According to PW91+U, Ti3VO8 (C2/m) (-1.5% biaxial strain in the (100) plane) has a net magnetic moment of 0.08 μB per atom. At the PBE level, La2YLuO6 (P3m1) (P3m1 order with 40% unlike pairs) shows an energy relative to the P3m1 order with 20% unlike pairs of -14.44 meV/atom. At the PBE level, GeSc2SeTe3 (Imm2) (-1.2% biaxial strain in the (001) plane) shows a lattice constant a of 5.742 Å, a lattice constant b of 5.820 Å, a lattice constant c of 11.58 Å, a density of 5.356 g/cm³, a mean distance to the nearest neighbour of 2.772 Å and a shortest distance from Se to its first shell of neighbours of 2.565 Å. At the LDA level, Li2SeO (P63mc) shows a density of states within about 0.2 eV of the Fermi level of 0.229 states/eV per atom. At the PBE level, ordered MgGe0.5Si0.5O3 (R3) shows a lattice constant a of 4.902 Å, a lattice constant c of 13.79 Å, a density of 4.258 g/cm³ and a mean distance to the nearest neighbour of 1.867 Å. According to PBEsol, CoCuRh4O8 (F-43m) has a volume of 10.8 Å³ per atom. According to PBEsol, scandium arsenate (ScAsO4) (I-4) has a calculated band gap of 4.79 eV. According to PBE, V2InC (P6_3/mmc) (+3% uniaxial strain along [1-100]) has a volume of 13.7 Å³ per atom. At the PBEsol level, PbSnO2Te (I4mm) shows a volume of 19.2 Å³ per atom. In the lab, Ag (Fm-3m) shows a volume of 16.87 Å³/atom (diffraction). According to AM05, silver (Ag) (Im-3m) has a volume of 16.8 Å³ per atom. According to HSE06@PBE, Hf2GeO6 (Immm) has a calculated band gap of 2.14 eV. According to PBEsol, ordered Zr0.5Hf0.5O2 (P2_1/c) (-2.25% uniaxial strain along [001], other dimensions held) has a lowest optical phonon at the zone centre (negative if imaginary) of 81.08 cm⁻¹.